Computed values

Formula, Space group, System, Method, Average volume per atom [Å³ per atom], experiment
CaAg₄P₂, "Cmmm, No. 65", +1.6% (001) biaxial strain, PET-MAD-S 1.6 (machine-learned potential), 18.8, -
Hf₂Ti₃Rh, "R-3m, No. 166", -, SevenNet-l3i5 (machine-learned potential), 18.2, -
t-ZrO₂, -, -1% (100) biaxial strain, PET-MAD-S 1.6 (machine-learned potential), 11.2, unstrained ZrO2 (P42/nmc): volume = 11.13 Å³/atom (diffraction)
GaIn₄As₃P₂, "R3m, No. 160", at 2 GPa, DFT-PBEsol, 25.2, -
Ba₂CuSi, "R3m, No. 160", -, DFT-PBEsol, 34.2, -
GeSb₃, "R-3m, No. 166", -, DFT-r2SCAN, 28.9, -
YRhH₆, "R-3m, No. 166", -, PET-MAD-S 1.6 (machine-learned potential), 8.4, -
In₃GaS₃Se₃, "R3, No. 146", -, HSE12, 22.6, -